Simulation summary

Within PBEsol, Ag₃AuZn (C2/c) is found to have a V/N of 16.2 Å³ per atom.
La2AgAs2O (C2/m) (+0.8% uniaxial strain along [001]) was studied in HSE06, where its computed Eg^dir equals 0.506 eV, its E_strained − E_unstrained equals 0.382 meV/atom and its stress along the uniaxial loading direction (positive for tension) equals 0.445 GPa.
Within r2SCAN, Al₇As₇InP (Cm) (-3% biaxial strain in the (100) plane) is found to have a longest P–X distance (X = first-shell neighbor) of 2.537 Å and a strain component in the direction normal to (100) of 1.577 %.
Within PBEsol, SeSnTe (C2/m) (-1% biaxial strain in the (100) plane) (remark: doubtful: the average over energy may be far from the value at the Fermi level itself, and can even change the other way) is found to have a N(E) within ~0.2 eV of EF of 0.432 states/eV per atom.
RuSiZr (Pnma) (-1.2% uniaxial strain along [001]) was studied in r2SCAN, where its V/N equals 16.1 Å³ per atom. In the lab, unstrained RuSiZr (P-62m) shows a volume of 15.78 Å³/atom (diffraction).
Pb₄Si₃Sn₅ (P3m1) was studied in WC, where its computed band gap Eg equals 0.00 eV.
Within r2SCAN+SOC, Al₈Ni₃Rh₃Ru₂ (P4/mmm) (-0.5% biaxial strain in the (001) plane) is found to have a N(E) within ~0.4 eV of EF of 0.327 states/eV per atom, an E_strained − E_unstrained of 0.647 meV/atom and a direction-averaged in-plane stress σip (positive for tension) of -1.734 GPa.
Ge₂LaOs₂ (I4/mmm) was studied in MACE-MPA-0 (machine-learned potential), where its frequency of the lowest Γ-point optical mode (negative values denote imaginary frequencies) equals 70.08 1/cm.
Within PBEsol, CuCo5 (Cmmm) (+1.5% biaxial strain in the (100) plane) is found to have a N(E) within ~0.2 eV of EF of 1.072 states/eV per atom, a DOS spin polarization near EF of -68.73 %, a largest local magnetic moment (spin contribution) of 1.697 μB, an E_strained − E_unstrained of 3.913 meV/atom and a direction-averaged in-plane stress σip (positive for tension) of 3.655 GPa.
Within r2SCAN+rVV10, Se₃TeTiZr (Cm) (at 4.5 GPa) is found to have a longest Se–X distance (X = first-shell neighbor) of 2.650 Å and a relative volume variation of -9.920 %.
UCoAl4 (P-62m) (+3% uniaxial strain along [0001]) was studied in MACE-MPA-0 (machine-learned potential), where its E_strained − E_unstrained equals 6.604 meV/atom and its stress along the uniaxial loading direction (positive for tension) equals 4.341 GPa.
PbHgS2 (P3m1) (at 2 GPa) was studied in SCAN, where its V/N equals 28.7 Å³ per atom.
Within PBEsol, HfFe4Al8 (I4/mmm) (at 10 GPa) is found to have a length of lattice vector a of 8.324 Å, a length of lattice vector c of 4.825 Å, a theoretical density of 6.136 g/cm³, an average nearest-neighbor distance ⟨dNN⟩ of 2.479 Å, a minimum distance from Al to its nearest neighbors of 2.422 Å and a longest Al–X distance (X = first-shell neighbor) of 3.068 Å.
Mn₂S₄V (C2/m) was studied in r2SCAN, where its magnetic moment equals 1.57 Bohr magnetons per atom.
Within PBEsol, Fe3N (P-6m2) is found to have a theoretical density of 8.331 g/cm³, an average nearest-neighbor distance ⟨dNN⟩ of 2.052 Å, a length of lattice vector a of 2.554 Å, a length of lattice vector c of 6.404 Å and a mean first-shell distance ⟨R⟩ for the Fe site of 2.313 Å. Measurements on Fe3N (P6322) find a density of 7.353 g/cm³ (X-ray density).
WTi2S6 (P-31m) was studied in r2SCAN, where its 589 nm reflectivity equals 46.04 %, its index of refraction n for 589 nm light equals 3.144, its imaginary refractive index (589 nm) equals 2.477, its index of refraction n for 193 nm light equals 1.680 and its imaginary refractive index (193 nm) equals 1.637.
Co₈In₃Mn₄Zn (Pm-3m) (+1% biaxial strain in the (110) plane) was studied in PBEsol, where its theoretical density equals 9.173 g/cm³, its average nearest-neighbor distance ⟨dNN⟩ equals 2.471 Å, its minimum distance from Mn to its nearest neighbors equals 2.476 Å, its longest Mn–X distance (X = first-shell neighbor) equals 2.938 Å and its strain component in the direction normal to (110) equals -0.733 %.
BiO₄P (I4₁/a) was studied in HSE06, where its V/N equals 11.7 Å³ per atom. As measured, BiO4P (P21/m) has a volume of 13.44 Å³/atom (diffraction).
Co₂P₂Y (I4/mmm) was studied in r2SCAN, where its longitudinal sound velocity vl (polycrystalline) equals 6.830 km/s, its transverse wave speed cT in a polycrystalline solid equals 4.139 km/s and its θD^el equals 568.4 K.
Within HSE06, TaFeAgO6 (P312) (on the lattice of TaRuAgO6) is found to have a computed band gap Eg of 0.00 eV.
Zr3TaNb8 (R3m) (-0.5% biaxial strain in the (10-10) plane) was studied in PET-OMat-S (machine-learned potential), where its V/N equals 19.9 Å³ per atom.
Within PET-OMAD-S (machine-learned potential), Al₃As₅Ga₄N₂ (Imm2) is found to have a V/N of 18.8 Å³ per atom.
Within WC, FeHf₂In (P4/mmm) is found to have a computed band gap Eg of 0.00 eV.
Within HSE06, Pt₂SSe₅W (P3m1) (remark: doubtful: it includes the strain energy of another functional's geometry) is found to have a heat of formation of -0.36 eV per atom.